Simulation summary

r2SCAN+D4 run on tetragonal ZnAg2SiTe4 (space group #82) finished: computed largest energy gap near the Fermi level = 1.123 eV, computed ε(lowest unoccupied) − ε(highest occupied) = 1.123 eV
PBEsol0 run on CoIn2O4 (space group Fd-3m) (remark: doubtful) finished: computed largest energy gap near the Fermi level = 2.710 eV
r2SCAN+D3(BJ)-ATM run on monoclinic CaRb2Br4 (space group #12), Te substituting for Br (Te_Br) (next to 2 Ca), site fraction 1/20 finished: computed largest energy gap near the Fermi level = 2.842 eV, computed ε(lowest unoccupied) − ε(highest occupied) = 1.103 eV
DFT-HSE06 run on tetragonal Al2TeSe4 (space group #87), Cl substituting for Se (Cl_Se), site fraction 1/16 finished: computed largest energy gap near the Fermi level = 1.358 eV, computed ε(lowest unoccupied) − ε(highest occupied) = 1.358 eV, M_tot per cell = 1 Bohr magnetons, maximum atom-resolved spin moment = 0.514 Bohr magnetons
HSEsol run on monoclinic PdPtTi2Ge2 (space group #6), neutral Ge-site vacancy (V_Ge) (site 7 of 8), supercell of 48 atoms finished: computed largest energy gap near the Fermi level = 0.221 eV, computed ε(lowest unoccupied) − ε(highest occupied) = 0.000 eV
DFT-HSE06 run on corundum-type indium sulfide, Se substituting for S (Se_S), site fraction 1/24 finished: computed largest energy gap near the Fermi level = 1.355 eV, computed ε(lowest unoccupied) − ε(highest occupied) = 1.355 eV; vs measured: undoped In2S3 (I41/amd): band gap = 1.96 eV
DFT-HSE06 run on ferroelectric lithium niobate (space group #161), Al substituting for Li (Al_Li), site fraction 1/8 (remark: doubtful: the moment doesn't fit the electron count, so bands are partly filled on this k-mesh) finished: computed largest energy gap near the Fermi level = 4.410 eV, computed ε(lowest unoccupied) − ε(highest occupied) = 0.000 eV, M_tot per cell = 0.750 Bohr magnetons, maximum atom-resolved spin moment = 0.148 Bohr magnetons; vs measured: undoped LiNbO3 (R3c): band gap = 4.19 eV (ultraviolet reflectivity)
GAM run on calcium metagermanate wollastonite, Sr substituting for Ca (Sr_Ca) (site 3 of 3), site fraction 1/6 finished: computed largest energy gap near the Fermi level = 3.662 eV, computed ε(lowest unoccupied) − ε(highest occupied) = 3.662 eV
DD-r2SCANH run on ScIn4N5 (space group Cm), neutral N interstitial, 30-atom cell (remark: doubtful) finished: computed largest energy gap near the Fermi level = 0.881 eV
DFT-HSE06 run on monoclinic Ni3Mg2O8 (space group #12) finished: computed largest energy gap near the Fermi level = 2.507 eV, computed ε(lowest unoccupied) − ε(highest occupied) = 2.507 eV
DFT-PBEsol run on wurtzite aluminum nitride finished: computed largest energy gap near the Fermi level = 4.095 eV, computed ε(lowest unoccupied) − ε(highest occupied) = 4.095 eV; vs measured: band gap = 6.2 eV (2H, direct)
DFT-r2SCAN run on orthorhombic vanadium pentoxide (space group #43), N substituting for O (N_O) (site 1 of 3), 10% N doping finished: computed largest energy gap near the Fermi level = 1.194 eV, computed ε(lowest unoccupied) − ε(highest occupied) = 1.194 eV; vs measured: undoped V2O5 (orthorhombic alpha-V2O5, Pmmn): optical gap = 2.47 eV (powder, UV-Vis absorption)
DD-r2SCANH run on delafossite AgAlO2 (space group R-3m), Cr substituting for Ag, 7.69% Cr finished: computed largest energy gap near the Fermi level = 1.748 eV, computed ε(lowest unoccupied) − ε(highest occupied) = 1.748 eV, M_tot per cell = 5 Bohr magnetons, maximum atom-resolved spin moment = 3.539 Bohr magnetons; vs measured: undoped AgAlO2 (3-layer polytype, R-3m): band gap = 3.2 eV (powder, diffuse reflectance)
N12 run on β-TaNO (space group #14), Pt substituting for Ta (Pt_Ta), site fraction 1/8 (remark: doubtful) finished: computed largest energy gap near the Fermi level = 0.683 eV; vs measured: undoped TaNO (P21/c): band gap = 2.4 eV
RS-DDH run on TaOCl2Br (space group C2/m), Te substituting for Cl (2-fold site), 1 in 12 finished: computed largest energy gap near the Fermi level = 2.781 eV, computed ε(lowest unoccupied) − ε(highest occupied) = 2.781 eV, M_tot per cell = 1 Bohr magnetons, maximum atom-resolved spin moment = 0.640 Bohr magnetons
DFT-HSE06 run on rhombohedral AlSc2YO6 (space group #146), Si substituting for Al (Si_Al), site fraction 1/4 finished: computed largest energy gap near the Fermi level = 5.897 eV, computed ε(lowest unoccupied) − ε(highest occupied) = 0.000 eV
TM run on trigonal Zn3Hg2CdS6 (space group #156), neutral Cd interstitial (Cd_i), supercell of 48 atoms finished: computed largest energy gap near the Fermi level = 0.220 eV, computed ε(lowest unoccupied) − ε(highest occupied) = 0.220 eV
DFT-r2SCAN run on tetragonal TaLiNa2S4 (space group #111) finished: computed largest energy gap near the Fermi level = 3.511 eV, computed ε(lowest unoccupied) − ε(highest occupied) = 3.511 eV
PBEsol0 run on MgCd2SeTe2 (space group C2) finished: computed largest energy gap near the Fermi level = 1.819 eV, computed ε(lowest unoccupied) − ε(highest occupied) = 1.819 eV
DFT-HSE06 run on tetragonal Zn2PBr (space group #115) finished: computed largest energy gap near the Fermi level = 2.458 eV, computed ε(lowest unoccupied) − ε(highest occupied) = 2.458 eV
DFT-HSE06 run on cubic BiNiGd (space group #216), neutral O interstitial (O_i), supercell of 24 atoms finished: computed largest energy gap near the Fermi level = 0.273 eV, computed ε(lowest unoccupied) − ε(highest occupied) = 0.273 eV, M_tot per cell = 56 Bohr magnetons, maximum atom-resolved spin moment = 7.097 Bohr magnetons
DFT-HSE06 run on Cd5ZnSe5Te (space group P3), neutral Cd vacancy (site 1 of 3), 36-atom cell (remark: doubtful: the run may have ended in a false, metastable or unconverged electronic or spin state) finished: computed largest energy gap near the Fermi level = 1.457 eV, computed ε(lowest unoccupied) − ε(highest occupied) = 0.000 eV
M06-SX run on MgZn7S5Te3 (space group Cm), Bi substituting for S (site 4 of 5), 1 in 10 finished: computed largest energy gap near the Fermi level = 0.769 eV, computed ε(lowest unoccupied) − ε(highest occupied) = 0.737 eV, M_tot per cell = 1 Bohr magnetons, maximum atom-resolved spin moment = 0.304 Bohr magnetons
RS-DDH run on monoclinic InVO4 (space group C2/m) finished: computed largest energy gap near the Fermi level = 5.533 eV, computed ε(lowest unoccupied) − ε(highest occupied) = 5.533 eV